Calculated properties

Within rVV10, GaS [C2/m, No. 12] (remark: without LO-TO splitting) is found to have a highest zone-center phonon frequency of 350 cm-1. Measurements on GaS (hexagonal layered, P63/mmc) find a highest zone-centre phonon of 360 cm⁻¹ (300 K, Raman spectroscopy). LaAsO3 [R3m, No. 160] was studied in LDA (remark: without LO-TO splitting), where its highest zone-center phonon frequency equals 741 cm-1. Within SevenNet-l3i5 (machine-learned potential), BaAu4ZnIn [I-4m2] (remark: without LO-TO splitting) is found to have a highest zone-center phonon frequency of 166 cm-1. ordered Mo0.75W0.25O3 [P1, No. 1] (-1.5% isotropic strain within the (001) plane) was studied in r²SCAN (remark: without LO-TO splitting), where its highest zone-center phonon frequency equals 1038 cm-1. Within HSE, ordered Mg0.25Cd0.75S0.75Se0.25 [P3m1, No. 156] (at 4 GPa) (remark: without LO-TO splitting) is found to have a highest zone-center phonon frequency of 344 cm-1. CsIF6 [R-3m] was studied in SevenNet-0 (machine-learned potential) (remark: without LO-TO splitting), where its highest zone-center phonon frequency equals 571 cm-1. AgIn3Sb2Te2 [P-4m2, No. 115] (biaxially strained by +3% in the (001) plane, cell otherwise fixed) was studied in r²SCAN (remark: without LO-TO splitting), where its highest zone-center phonon frequency equals 167 cm-1. AuCuAg [P3m1] was studied in MACE-MPA-0 (machine-learned potential) (remark: without LO-TO splitting), where its highest zone-center phonon frequency equals 154 cm-1. Within EAM (force field), Pt8Cu [I4/mmm, No. 139] (remark: without LO-TO splitting) is found to have a highest zone-center phonon frequency of 184 cm-1. Within optB88-vdW, ordered W0.5Mo0.5Al [Pmmm, No. 47] (remark: without LO-TO splitting) is found to have a highest zone-center phonon frequency of 371 cm-1. In2Al3Sb5 [I-4m2] (at 1 GPa) was studied in HSE (remark: without LO-TO splitting), where its highest zone-center phonon frequency equals 335 cm-1. Sr2AuN [R-3m, No. 166] was studied in GGA-PBEsol (remark: without LO-TO splitting), where its highest zone-center phonon frequency equals 366 cm-1. Ca2YS3 [P-3m1, No. 164] (uniaxial strain ∥ [0001]: -3%) was studied in GGA-PBEsol (remark: without LO-TO splitting), where its highest zone-center phonon frequency equals 310 cm-1. AgCuTl2S4 [I-42m, No. 121] (biaxially strained by +3.6% in the (001) plane, cell otherwise fixed) was studied in PET-MAD-S 1.6 (machine-learned potential) (remark: without LO-TO splitting), where its highest zone-center phonon frequency equals 266 cm-1. BaPdSn [P63/mmc] was studied in MACE-MPA-0 (machine-learned potential) (remark: without LO-TO splitting), where its highest zone-center phonon frequency equals 157 cm-1. ordered Ta0.5Nb0.5W0.5Mo0.5 [I4/mmm, No. 139] (biaxially strained by -1.5% in the (001) plane, cell otherwise fixed) was studied in r²SCAN (remark: without LO-TO splitting), where its highest zone-center phonon frequency equals 261 cm-1. rutile PbO2 was studied in GGA-PBEsol (remark: without LO-TO splitting), where its highest zone-center phonon frequency equals 615 cm-1. In experiments on it, the highest zone-centre phonon is 653 cm⁻¹ (Raman). FrLuS2 [P63/mmc, No. 194] was studied in PET-MAD-S 1.6+D3(BJ) (machine-learned potential) (remark: without LO-TO splitting), where its highest zone-center phonon frequency equals 290 cm-1. Sr2CoIrIn4 [Amm2, No. 38] was studied in r²SCAN (remark: without LO-TO splitting), where its highest zone-center phonon frequency equals 175 cm-1. Within r²SCAN, ordered BeZnS1.5Se0.5 [Pm, No. 6] (remark: without LO-TO splitting) is found to have a highest zone-center phonon frequency of 538 cm-1. Within GGA-PBEsol, FrBe2BO3F2 [R32, No. 155] (-1% isotropic strain within the (0001) plane) (remark: without LO-TO splitting) is found to have a highest zone-center phonon frequency of 1307 cm-1. Within r²SCAN, BaMgBO3F [P-6, No. 174] (remark: without LO-TO splitting) is found to have a highest zone-center phonon frequency of 1244 cm-1. Si2CN4 [Aea2, No. 41] was studied in GFN1-xTB (tight binding) (remark: without LO-TO splitting), where its highest zone-center phonon frequency equals 2265 cm-1. HfPd [P4/nmm, No. 129] was studied in HSE (remark: without LO-TO splitting), where its highest zone-center phonon frequency equals 161 cm-1.